Simulation summary

Ibam SiS2(010) on Aem2 Bi2TeO5(100) by r2SCAN+rVV10 → work per unit area to separate the interface into two free surfaces 0.230 J/m², shortest interatomic distance across the interface 3.13 angstrom, interface dipole Δ 0.0154 eV
HfCuGe₂ (space group P4/nmm, #129) by r²SCAN → calculated bandgap 0.00 eV [experiment: band gap = 0 eV (a metal, no gap)]
perovskite YScO₃(001) deposited on perovskite KTaO₃(110) by r2SCAN+rVV10 → work per unit area to separate the interface into two free surfaces 2.91 J/m², shortest interatomic distance across the interface 1.99 angstrom, interface dipole Δ -0.362 eV
V(100) contact to single-layer WSi₂N₄ by r2SCAN+rVV10 → work per unit area to rigidly separate the interface 1.04 J/m², out-of-plane spacing between the 2D layer and the electrode 2.26 angstrom, WF of the contact 3.93 eV, sheet-induced vacuum level shift -0.845 eV
eulytite-type Bi₄Ge₃O₁₂(110) grown on rhombohedral NaLuS₂(10-11) by r2SCAN+rVV10 with HSE06 band edges → valence band discontinuity ΔEv (positive if higher in Bi₄Ge₃O₁₂) -1.75 eV, conduction band discontinuity ΔEc (positive if higher in Bi₄Ge₃O₁₂) -0.418 eV
delafossite PtCoO₂(0001) deposited on rhombohedral Ba₃As₂O₈(0001), coincidence cell 2 by r2SCAN+rVV10 (remark: this method failed a lab check: work of separation) → work per unit area to separate the interface into two free surfaces 1.14 J/m²
cubic TaC(100) deposited on fcc Pt(100) by r2SCAN+rVV10 → work per unit area to separate the interface into two free surfaces 3.57 J/m², shortest interatomic distance across the interface 2.18 angstrom, V_CPD -2.18 eV
half-Heusler ScNiSb by r²SCAN → B0 113 GPa
orthorhombic InOF(100) deposited on rhombohedral CaCO₃(10-14) by r2SCAN+rVV10 → work per unit area to separate the interface into two free surfaces 1.46 J/m², shortest interatomic distance across the interface 2.13 angstrom, interface dipole Δ 0.686 eV
orthorhombic W₂C(010) deposited on hexagonal WC(11-20) by r2SCAN+rVV10 → work per unit area to separate the interface into two free surfaces 5.82 J/m², shortest interatomic distance across the interface 2.07 angstrom, V_CPD -0.0602 eV
Sc3Si5 on GaP(001) by r²SCAN → interface energy per unit area 0.101 J/m²
monoclinic ZnSiO₃(100) grown on rhombohedral Ge₄As₂Te₇(0001) by r2SCAN+rVV10 with HSE06 band edges → valence band discontinuity ΔEv (positive if higher in ZnSiO₃) -2.61 eV, conduction band discontinuity ΔEc (positive if higher in ZnSiO₃) 2.78 eV
Pmc21 AlInN2(110) [wurtzite (10-10)] on Cmcm BaPdS2(010), fit 2 by r2SCAN+rVV10 with HSE06 band edges → valence band discontinuity ΔEv (positive if higher in AlInN₂) -0.176 eV, conduction band discontinuity ΔEc (positive if higher in AlInN₂) 1.14 eV
cubic Th₃P₄(100) grown on cubic Si(100) by r2SCAN+rVV10 with HSE06 band edges → valence band discontinuity ΔEv (positive if higher in Th₃P₄) 0.218 eV, conduction band discontinuity ΔEc (positive if higher in Th₃P₄) -0.352 eV
Hf₃Pt on amorphous SiO₂ by r2SCAN with HSE06 band edges (remark: a learned potential made the glass; doubtful) → Schottky barrier Φp 5.54 eV
Cmcm FeAl6(111) on Pm-3m Na3OCl(100), fit 2 by r2SCAN+rVV10 (remark: this method failed a lab check: work of separation) → work per unit area to separate the interface into two free surfaces 1.49 J/m²
R3m MoS2(0001) on P63/mmc WSe2(0001), fit 2 by r2SCAN+rVV10 → work per unit area to separate the interface into two free surfaces 0.312 J/m², shortest interatomic distance across the interface 3.43 angstrom, interface dipole Δ 0.253 eV
body-centered tetragonal In(101)/hexagonal ZnO(0001)A Schottky contact by r2SCAN+rVV10 with HSE06 band edges (remark: this method failed a lab check: a barrier's change between two metals on one substrate) → Schottky barrier Φn 0.0193 eV, Schottky barrier Φp 2.50 eV [experiment: In on ZnO: Schottky barrier for electrons = 0.3 eV (300 K, n-type)]
tetragonal AgGaS₂(110) grown on cubic CaF₂(110) by r2SCAN+rVV10 with HSE06 band edges → valence band discontinuity ΔEv (positive if higher in AgGaS₂) 4.75 eV, conduction band discontinuity ΔEc (positive if higher in AgGaS₂) -2.47 eV
Rh₂Ir₃ (space group I4/mmm, #139) by r²SCAN → interfacial work of adhesion to the α-alumina (0001) surface, computed with r2SCAN 1.38 J/m², specific interfacial energy with the (0001) face of α-alumina calculated using r2SCAN 2.94 J/m², r2SCAN ratio of work of adhesion on sapphire(0001) to work of cohesion 0.28
orthorhombic BiF₃(010) grown on orthorhombic YBO₃(100) by r2SCAN+rVV10 with HSE06 band edges → valence band discontinuity ΔEv (positive if higher in BiF₃) -0.628 eV
I41md NbAs(103) on Immm LiC(101) by r2SCAN+rVV10 with HSE06 band edges (remark: this method failed a lab check: a barrier's change between two metals on one substrate) → Schottky barrier Φn 1.81 eV, Schottky barrier Φp 2.83 eV
cubic BeSe(110) grown on half-Heusler TmNiSb(110) by r2SCAN+rVV10 with HSE06 band edges (remark: 4f levels left out) → valence band discontinuity ΔEv (positive if higher in BeSe) -1.55 eV, conduction band discontinuity ΔEc (positive if higher in BeSe) 1.40 eV
bcc Li(111) deposited on tetragonal Ni₃P(110) by r2SCAN+rVV10 → work per unit area to separate the interface into two free surfaces 2.22 J/m², shortest interatomic distance across the interface 2.38 angstrom, V_CPD -2.01 eV